First-principles data

TaNbP2 [P3m1] was studied in PET-OMat-S (machine-learned potential), where its V/N equals 19.3 Å3/atom.

CrNaTeS₄ [P2/m] was studied in r²SCAN, where its conduction-band effective mass equals 0.39 m0.

Within MACE-MPA-0 (machine-learned potential), InAl2N3 [Cm] (+2.4% biaxial strain in the (010) plane, other dimensions held) is found to have a strain energy of 16.86 meV/atom and a ⟨σ_∥⟩ (tension positive) of 8.828 GPa.

In2Ge2O7 [Fd-3m] (+1% biaxial strain in the (110) plane) was studied in GGA-PBE, where its conduction-band effective mass equals 0.16 m0.

Ag₆CuLiO₄ [C2] was studied in MACE-MPA-0+D3(BJ) (machine-learned potential), where its heat of formation equals -0.43 eV per atom.

WMo₃Se₈ [Pmm2] (biaxial ε_∥ = -0.75%, (010) plane) was studied in GFN1-xTB (tight binding) (remark: doubtful), where its conduction-band effective mass equals 0.84 m0.

Hf₂BaCaO₆ [P4/mmm] was studied in GGA-PBE, where its lowest Γ-point phonon frequency excluding acoustic modes (imaginary reported as negative) equals -125.5 cm-1, its average ε_∞ equals 4.534, its polarization-averaged long-wavelength refractive index equals 2.129 and its Δn (n_e − n_o) equals 0.000.

Within GGA-PBEsol, NbTaO₄ [Cmmm] (at 2.5 GPa) is found to have a V/N of 11.6 Å3/atom.

Ga₂InAlS₆ [R3] was studied in SevenNet-l3i5+D3(BJ) (machine-learned potential), where its V/N equals 18.9 Å3/atom.

Within r²SCAN, SnNiLiO₄ [Imma] is found to have a largest atomic spin magnetic moment of 0.920 μ_B.

Within LDA, orthorhombic SiSe2 [Ibam] (+3% biaxial strain in the (100) plane, other dimensions held) (remark: doubtful: it relaxed to a cell whose proportions differ from the given one's by over 8%) is found to have a lowest Γ-point phonon frequency excluding acoustic modes (imaginary reported as negative) of 50.61 cm-1.

TiHfZr₂O₈ [Immm] (biaxial ε_∥ = -0.8%, (001) plane) was studied in PET-MAD-S 1.6+D3(BJ) (machine-learned potential), where its V/N equals 11.9 Å3/atom.

pyrite-type zinc disulfide was studied in WC, where its V/N equals 17.0 Å3/atom.

WGeSi [Cm] (uniaxially strained by -0.8% along [001]) was studied in GGA-PBEsol, where its theoretical band-gap energy equals 0.00 eV.

Zr4Co7Ge6 [Im-3m] was studied in GGA-PBEsol, where its heat of formation equals -0.70 eV per atom.

TaLi₇O₆ [R3] (uniaxially strained by +3% along [0001]) was studied in LDA, where its hole conductivity effective mass (directional harmonic mean) equals 1.159 m0, its strain energy equals 3.681 meV/atom and its uniaxial stress σ (positive in tension) equals 4.707 GPa.

Measurements on CrSi2 (P6422) find a volume of 12.02 Å³/atom (diffraction). hexagonal chromium disilicide was studied in GGA-PBEsol, where its V/N equals 11.7 Å3/atom.

MoWS₂Te₂ [P3m1] (under biaxial strain of +1.5% in the (0001) plane, other dimensions fixed) was studied in PBE0@PBE, where its theoretical E_g^dir equals 2.434 eV.

ZnSiO3 [R32] was studied in GGA-PBEsol, where its conduction-band effective mass equals 0.32 m0.

CrPdO₃ [C2/c] was studied in PBE+U, where its largest atomic spin magnetic moment equals 2.970 μ_B.

SnZnO₂ [P4mm] was studied in MACE-MPA-0 (machine-learned potential) (remark: doubtful: it includes the strain energy of another functional's geometry), where its heat of formation equals -1.25 eV per atom.

Hg₃Pb₃S₂Se₄ [P4mm] was studied in PET-MAD-S 1.6 (machine-learned potential), where its V/N equals 26.1 Å3/atom.

Within GGA-PBE, K2HfCl6 [Fm-3m] is found to have an arithmetic mean of the Voigt and Reuss shear moduli of 5.75 GPa, a polycrystalline Young's modulus (Hill) of 14.79 GPa, an elastic modulus C11 of 17.48 GPa, an elastic modulus C12 of 8.53 GPa and an elastic modulus C44 of 6.80 GPa.

Within GGA-PBEsol, a sheet of In2TeSe (+1.5% biaxial strain in its plane) (remark: doubtful) is found to have an electron affinity χ of 4.64 eV.